Experimentally, unstrained Si3N4 (P31c) has an optical gap of 5.6 eV (powder, diffuse reflectance edge). α-Si₃N₄ (-1.5% uniaxial strain along [11-20]) was studied in DFT-PBE, where its calculated band-gap energy equals 4.7 eV.
cubic LiAg₃O₂ (space group No. 224) (on the lattice of Na3LiO2) was studied in DFT-r2SCAN, where its ⟨dNN⟩ equals 2.307 Å and its average Ag-site bond length (4 nearest neighbors) equals 2.307 Å.
cubic ordered MgTe₀.₂₅Se₀.₇₅ (space group No. 215) was studied in HSE06@PBE, where its calculated direct gap Eg,dir equals 2.940 eV.
Within DFT-PBEsol, tetragonal Na₄BaS₂I₂ (space group No. 123) is found to have a lowest optical-branch frequency at the BZ center (negative for an imaginary mode) of 13.80 cm^-1, an average electronic part of the relative permittivity of 3.552 and a static refractive index n(0) averaged over directions of 1.885.
wurtzite InSb was studied in CHGNet 0.3.0 (machine-learned potential), where its energy difference ΔE with respect to the zincblende phase equals -3.78 meV atom⁻¹.
Measurements on AlSb (F-43m) find a smallest direct gap of 2.22 eV (single crystal, 300 K, p-type, electroreflectance). Within PW91, cubic AlSb (space group No. 216) is found to have a calculated direct gap Eg,dir of 1.406 eV.
Within PBE+D3(BJ), Nb2SSe3 (space group P3m1) is found to have an atomic volume of 21 A^3/atom.
Within DFT-HSE06, half-Heusler YPtBi (-4.5% biaxial strain in the (111) plane) is found to have a calculated band-gap energy of 0.0 eV.